Simulation summary

With DFT-r2SCAN, we obtain for In2GaAs3 [C2/m] (at 2 GPa) a theoretical band gap Eg of 0.00 eV.
With mBEEF, we obtain for Cu3Lu2Y [P4/mmm, tetragonal] a theoretical band gap Eg of 0.00 eV.
With DFT-HSE06, we obtain for ordered Ba0.5Ca0.5Mn2P2 [Pm, monoclinic] a theoretical band gap Eg of 0.00 eV.
With BLYP, we obtain for Al7Cd [Fm-3m, cubic] a theoretical band gap Eg of 0.00 eV.
Calculations on La3CuHfSe7 [P63] with DFT-r2SCAN yield a theoretical band gap Eg of 2.05 eV.
Calculations on Pb4Mg3S3Se4 [R3m, rhombohedral] (+3.38% [11-20]/[0001] shear strain) with OFR2 yield a theoretical band gap Eg of 0.41 eV.
Calculations on ordered MnSe0.5Te0.5 [Cm, monoclinic] with DFT-r2SCAN yield a theoretical band gap Eg of 1.72 eV. As measured, MnSe0.5Te0.5 (alloy, P63mc) has a band gap of 2.7 eV (film, UV-visible optical transmission).
With DFT-HSE06, we obtain for molybdenum diarsenide (MoAs2) [Cmc21, orthorhombic] (under an applied pressure of 12 GPa) a theoretical band gap Eg of 0.00 eV. In experiments on MoAs2 (C2/m) at ambient pressure, the band gap is 0 eV (a metal, no gap).
With TASK, we obtain for ordered CdPbSe1.5Te0.5 [P3m1, trigonal] a theoretical band gap Eg of 1.79 eV.
With HLE17, we obtain for C2H6Hg [P21/c, monoclinic] (under an applied pressure of 1.5 GPa) a theoretical band gap Eg of 4.82 eV.
With DFT-PBEsol, we obtain for Zn3Cu2PdSc2Hf [Amm2, orthorhombic] ((001)-plane biaxial strain: -0.75%) a theoretical band gap Eg of 0.00 eV.
Calculations on Pt5Mn3 [P2/m, monoclinic] ((001)-plane biaxial strain: -1%) with HISS yield a theoretical band gap Eg of 0.00 eV.
With DFT-HSE06, we obtain for Au3Hf5 [P4/mmm, tetragonal] a theoretical band gap Eg of 0.00 eV.
With DFT-HSE06, we obtain for GaNaTe2 [P-4m2, tetragonal] ((001)-plane biaxial strain: -1%) a theoretical band gap Eg of 1.14 eV.
With DFT (LDA), we obtain for Cs2KRhF6 [Fm-3m] a theoretical band gap Eg of 2.13 eV.
With BEEF-vdW, we obtain for rubidium hexafluorouranate(IV) (Rb2UF6) [P-62m, hexagonal] a theoretical band gap Eg of 0.43 eV.
With r2SCAN+SOC, we obtain for ZnRu2Nb [Fm-3m, cubic] (lattice parameters set to WRu2Zn values) a theoretical band gap Eg of 0.00 eV.
Calculations on CaSnO3 [R-3] (-1.5% biaxial strain in the (0001) plane) with TASK yield a theoretical band gap Eg of 5.19 eV. In experiments on unstrained CaSnO3 (R-3), the band gap is 4.4 eV (powder, optical absorption).
With PBEsol+SOC, we obtain for TiFe3Al2 [P4/mmm] (-1.2% biaxial strain in the (001) plane) a theoretical band gap Eg of 0.00 eV.
Calculations on Sc2RuNi [P4/mmm] with DFT-r2SCAN yield a theoretical band gap Eg of 0.00 eV.
With LAK, we obtain for As2SSe2 [R-3m, rhombohedral] (uniaxially strained by +2.4% along [11-20], zero transverse strain) a theoretical band gap Eg of 0.69 eV. In experiments on unstrained As2SSe2 (amorphous), the optical gap is 1.62 eV (298 K, photon energy where absorption coefficient is about 8 cm-1, optical transmission).
Calculations on PtCoO2 [R-3m] (+3.38% shear strain between [1-100] and [0001]) with DFT-r2SCAN yield a theoretical band gap Eg of 0.00 eV. Experiment gives unstrained PtCoO2 (delafossite 3R, R-3m) a band gap of 0 eV (metallic, no gap).
With DFT-HSE06, we obtain for TlLa2NaSe3S [Pm, monoclinic] a theoretical band gap Eg of 2.23 eV.
With DFT-PBEsol, we obtain for ordered In0.25Ga0.5Al0.25As [Pm, monoclinic] (+0.75% uniaxial deformation along [100]) a theoretical band gap Eg of 0.15 eV.
Calculations on IrTi2Si2 [P4/mbm, tetragonal] with DFT-HSE06 yield a theoretical band gap Eg of 0.00 eV.
With DFT-PBEsol, we obtain for HfTi2Fe3Ir3Ga3 [Imm2] a theoretical band gap Eg of 0.00 eV.
Calculations on Cu2AgI4 [P-42m, tetragonal] with PBEsol+D3(BJ) yield a theoretical band gap Eg of 0.00 eV.
Calculations on Ni3PtCo2Fe4 [Amm2, orthorhombic] with DFT-PBEsol yield a theoretical band gap Eg of 0.00 eV.
Calculations on Y3Zn2Ga [P-3m1] with DFT-PBEsol yield a theoretical band gap Eg of 0.00 eV.
With HSE12s, we obtain for NiAu2Sn4 [R-3m] (on the lattice of PdAu2Sn4) a theoretical band gap Eg of 0.00 eV.
Calculations on Al4NiCo2Ru [P4/mmm, tetragonal] ((100)-plane biaxial strain: -1.2%) with HSE03 yield a theoretical band gap Eg of 0.00 eV.
With DFT (LDA), we obtain for Zn5HgSTe3Se2 [Pm, monoclinic] a theoretical band gap Eg of 0.33 eV.